Benchmark for C26H18N4 (P-1)

Volume
- calculated, r2SCAN+rVV10: 9.61 Å³/atom
- measured: 10.28 Å³/atom (299 K, diffraction)